Zn4(P2S6)3 (C2/m): calculated and measured properties

### Volume
| source | value | notes |
|---|---|---|
| r2SCAN+rVV10 | 22.37 Å³/atom | calculated |
| HSE06+D3 | 21.52 Å³/atom | calculated |
| lab | 22.62 Å³/atom | diffraction |